Calculated properties

Compound & Space group & System & lab value & Method & Remark & Result \\
\hline
In₂KCsO₂ & Cm, no. 8 & - & - & r2SCAN & - & cell length a 13.99 angstrom; length of lattice vector b 3.576 angstrom; c-axis lattice parameter 6.466 angstrom; ρ 4.626 g/cm³; average nearest-neighbour interatomic distance 2.445 angstrom; β (conventional cell) 105.7 degrees \\
Al₃PtY₄ & Pmm2, no. 25 & - & - & TM & - & mean density of states in a window of roughly ±0.2 eV centred on E_F 0.810 states/eV per atom \\
Cu₂ZnSnS₄ (copper zinc tin sulfide) & Aem2, no. 39 & - & - & r2SCAN & - & mean density of states in a window of roughly ±0.4 eV centred on E_F 0.210 states/eV per atom; E − E(I-4 ordering) 85.19 meV atom⁻¹ \\
Ni₄AgPtFe₂ & P4/mmm, no. 123 & - & - & EAM (force field) & - & elastic constant C44 68.89 GPa; Poisson's ratio ν_H in the Hill approximation 0.342; polycrystalline P-wave velocity 4.211 km s⁻¹; transverse elastic wave velocity in the polycrystal 2.063 km s⁻¹; Debye temperature from elastic constants 298.5 K \\
CdZnCsBO₃Cl₂ & R3, no. 146 & at 1.5 gigapascals & - & HSE06 & - & dilatation ΔV/V -5.357 % \\
RuK₂I₆ & Fm-3m, no. 225 & - & - & MACE-MPA-0 (machine-learned potential) & without LO-TO splitting & highest Γ-point phonon frequency 145 cm⁻¹ \\
SnCu₆Ge & P4/mmm, no. 123 & - & - & HSE06 & - & incompressibility 108 GPa \\
1T-tantalum(IV) sulfide & P-3m1, no. 164 & - & TaS2 (P63/mmc): formation enthalpy -354 kJ/mol (powder, Kubaschewski's thermochemical tables) & HSE06+D3(BJ) & - & ΔH_f -1.25 eV/atom \\
Cu2ZnHfS4 & I-4 & - & - & HSE06 & - & computed smallest direct gap 2.812 eV \\
ZnPt₃Sc₄ & P4/mmm, no. 123 & under biaxial strain of +0.8% in the (001) plane & - & SG4 & doubtful & E_strain 1.445 meV atom⁻¹ \\
Tl₃AsS₃ & R3m, no. 160 & under biaxial strain of -1.6% in the (0001) plane & - & vdW-DF-cx & - & computed smallest direct gap 0.653 eV \\
FeAs (iron monoarsenide) & I4₁md, no. 109 & - & - & PBEsol+DMFT & - & maximum dynamically screened moment of a d shell in the paramagnetic state 1.212 μB; largest instantaneous d-shell moment m_inst 2.047 μB; quasiparticle mass enhancement factor m*/m_b 2.617 \\
C₄H₆N₂Te₂Ge & Pmmn, no. 59 & - & - & HSE06+D3 & - & computed E_g 3.75 eV \\
TiO₂ (titania) & Fd-3m, no. 227 & - & TiO2 (P42/mnm): volume 10.40 Å³/atom (diffraction) & MACE-MPA-0 (machine-learned potential) & - & cell volume per atom 24.9 A^3/atom \\
Sn (elemental tin) & R-3m, no. 166 & - & - & r2SCAN & - & mean density of states in a window of roughly ±0.2 eV centred on E_F 0.519 states/eV per atom; Fermi velocity averaged over the Fermi surface 13.09 10⁵ m/s \\
Co₃CrSc₂ & R-3m, no. 166 & - & - & SevenNet-l3i5 (machine-learned potential) & - & cell volume per atom 13.6 A^3/atom \\